Computed values

At the PBEsol level, TaAlSeCl4 [C2] (remark: doubtful) shows a mean electronic relative permittivity of 6.628 and a long-wavelength refractive index (mean over directions) of 2.574. According to r²SCAN, CsAgZnTe2 [I-4m2] (remark: doubtful) has a mean electronic relative permittivity of 6.500 and a long-wavelength refractive index (mean over directions) of 2.550. At the PBEsol level, BaIn2O4 [P2_1/m, monoclinic] shows a mean electronic relative permittivity of 4.339 and a long-wavelength refractive index (mean over directions) of 2.083. According to HLE16, Na2In2OSe3 [C2, monoclinic] (with the lattice vectors of Na2Ga2OSe3) has a mean electronic relative permittivity of 4.278 and a long-wavelength refractive index (mean over directions) of 2.068. According to PBEsol, ordered Mg0.25Zn0.75S0.25Te0.75 [Pmm2, orthorhombic] (remark: doubtful) has a mean electronic relative permittivity of 7.669 and a long-wavelength refractive index (mean over directions) of 2.769. At the PBEsol level, ZnMoO4 [P2_1/c, monoclinic] (under biaxial strain of -1% in the (001) plane) shows a mean electronic relative permittivity of 2.434 and a long-wavelength refractive index (mean over directions) of 1.560. At the PBEsol level, Rb2PbBrI3 [Immm] shows a mean electronic relative permittivity of 4.275 and a long-wavelength refractive index (mean over directions) of 2.068. According to r²SCAN, B3 BeSe (pressure: 5 GPa) has a mean electronic relative permittivity of 5.644, a long-wavelength refractive index (mean over directions) of 2.376 and a birefringence (extraordinary less ordinary index) of 0.000. As measured, BeSe (F-43m) at ambient pressure has an electronic permittivity of 6.1. At the r²SCAN level, Ca2TaNbO7 [Cm, monoclinic] shows a mean electronic relative permittivity of 3.285 and a long-wavelength refractive index (mean over directions) of 1.813. At the PBEsol level, Rb2MgI2Cl2 [I4/mmm, tetragonal] shows a mean electronic relative permittivity of 2.893, a long-wavelength refractive index (mean over directions) of 1.701 and a birefringence (extraordinary less ordinary index) of -0.121. According to LDA, MgY2GeN4 [I-42m, tetragonal] has a mean electronic relative permittivity of 6.307, a long-wavelength refractive index (mean over directions) of 2.511 and a birefringence (extraordinary less ordinary index) of 0.050. At the PBEsol level, MgZnGe2P4 [I-4] (on the lattice of MgCdGe2P4) (remark: doubtful) shows a mean electronic relative permittivity of 11.65 and a long-wavelength refractive index (mean over directions) of 3.413. At the r²SCAN+D3(BJ) level, Sr2HfS4 [Pbam] (-1% uniaxial strain along [010]) shows a mean electronic relative permittivity of 5.406 and a long-wavelength refractive index (mean over directions) of 2.325. At the r²SCAN level, KAuCl2 [C2/m, monoclinic] shows a mean electronic relative permittivity of 2.357 and a long-wavelength refractive index (mean over directions) of 1.535. At the PBEsol level, ordered Ag2ZnSiSe1.5S2.5 [P1, triclinic] shows a mean electronic relative permittivity of 7.337 and a long-wavelength refractive index (mean over directions) of 2.709. According to r²SCAN+D4, ordered CaS0.25Se0.75 [Cmmm, orthorhombic] (under biaxial strain of -1.2% in the (001) plane) has a mean electronic relative permittivity of 5.001 and a long-wavelength refractive index (mean over directions) of 2.236.